First-principles data

Crystal, Symmetry, System, Theory, Remark, Result, observed
AuSi3Sr, "I4mm, no. 107", -, rSCAN, doubtful: it includes the strain energy of another functional's geometry, formation energy -0.4 eV per atom, -
low cristobalite (O2Si), -, (100)-plane biaxial strain: +1%, r2SCANh, -, computed band gap 7.1 eV, "unstrained O2Si (amorphous, fused silica): band gap = 9.0 eV (298 K)"
Cd7Se3Te4, "R3m, no. 160", in the Hg7Se3Te4 lattice, DFT (PBEsol), without LO-TO splitting, highest zone-center phonon 186 cm⁻¹, -
tetragonal LiO2Y, -, -, r2SCAN+D3(BJ)-ATM, -, lowest optical phonon at the zone centre (negative if imaginary) -34.31 cm⁻¹; mean electronic relative permittivity 3.539; long-wavelength refractive index (mean over directions) 1.881; birefringence (extraordinary less ordinary index) 0.012, -
F6LiRu, "P312, no. 149", (0001)-plane biaxial strain: +2.4%, DD-RSH-CAM, -, largest spin moment on one atom 2.113 μB, -
Al3HfIr3Mg3Ti2, "Imm2, no. 44", -, DFT (r2SCAN), doubtful, electron effective mass 0.90 electron masses, -
CdCo2Ge2, "C2/m, no. 12", -, DFT (r2SCAN), -, lattice constant a 7.417 Å; lattice constant b 4.286 Å; lattice constant c 4.663 Å; density 8.412 g/cm³; mean distance to the nearest neighbour 2.367 Å; mean distance from Cd to its 6 nearest neighbours 2.583 Å, -
NbPt2, "I4/mmm, no. 139", -, HSEsol, -, volume 16 Å³ per atom, NbPt2 (Immm): volume = 15.60 Å³/atom (diffraction)